DFT results

Task: estimate the r²SCAN result for monoclinic V4CN (No. 12).
Answer: ΔE_f -0.83 eV atom⁻¹

Q: What does r²SCAN give for tetragonal ordered K0.5Li0.5BO2 (No. 82)?
A: The volume per atom is 9.0 Å3/atom.

Task: estimate the HSE result for Hf5Ga2C3 (R-3m) (at 8 GPa).
Answer: calculated E_g 0.00 eV

Q: What does evGW0@r²SCAN give for Ag2Al2TeSe3 (C2)?
A: The calculated direct gap E_g,dir is 2.362 eV.

Q: What does HSE give for ScAl2N3 (Immm)?
A: The calculated E_g is 2.58 eV.

Q: What does r²SCAN give for hexagonal Sr3ZnMg3Si2 (No. 189)?
A: The ΔE_f is -0.31 eV atom⁻¹.

Q: What does rVV10 give for rhombohedral Sn2O3 (No. 148)?
A: The volume per atom is 17.3 Å3/atom.

Task: estimate the r²SCAN result for ZrAuGa (C2/m).
Answer: λ_ep 0.660 and conduction-electron mean free path at 300 K 2.989 nm

Q: What does MACE-MPA-0 (machine-learned potential) give for tetragonal HfZrCu (No. 129)?
A: The volume per atom is 19.2 Å3/atom.

Task: estimate the LDA result for orthorhombic WTiRu2C4 (No. 25).
Answer: electronic DOS in a window of about ±0.2 eV centered on the Fermi energy 0.283 states/eV per atom

Task: estimate the GGA-PBEsol result for zinc blende InSb (+1.2% [110] uniaxial strain).
Answer: volume per atom 34.4 Å3/atom
When unstrained InSb (F-43m) is measured, the volume is 34.12 Å³/atom (diffraction).

Task: estimate the GGA-PBEsol result for trigonal Ru3As2 (No. 164).
Answer: lowest zone-centre optic mode frequency (negative when imaginary) 126.1 cm⁻¹